Simulation summary

formula, symmetry, system, functional, remark, result, measured
AgMg2AlTe4, No. 121, Zn_i center, "the study of a defect (r²SCAN+rVV10, against HSE06's band edges)", -, "defect formation energy (DFE) with E_F at the center of the band gap, under defect-favoring growth conditions 2.44 eV; ΔE_f of the interstitial (E_F at mid-gap, μ of the pure element) 1.76 eV", -
Pb7Ni8AlI8O48, P1, -, HSE06, -, enthalpy of formation -0.73 eV atom⁻¹, -
tetradymite-type Sb2Te2Se, No. 166, -, HSE06, -, calculated min. direct gap 0.18 eV; calculated band gap with SOC 0.19 eV, "band gap 0.34 eV (296 K, optical transmission)"
Au2WO4, No. 2, -, HSE06, -, calculated min. direct gap 1.96 eV; calculated band gap with SOC 1.74 eV, -
YCo12B6, No. 166, (02-21) face, RPBE, -, ΔE_H (RPBE) -0.71 eV; ΔE_S (RPBE) -2.252 eV; RPBE adsorption energy of H relative to that of S 1.55 eV, -
DyBiSe3, R3m, -, HSE06+D3, 4f levels left out, calculated energy band gap 1.43 eV, -
W2Si, Fddd, -, r2SCAN, -, r2SCAN-calculated fluorine adsorption energy ΔE_F -1.791 eV, -
HgPt2S3, No. 166, -, r²SCAN+rVV10, -, mass per unit volume 8.30 g/cm^3; formation energy with respect to competing phases 60 meV/atom; cohesion energy 4.09 eV atom⁻¹, -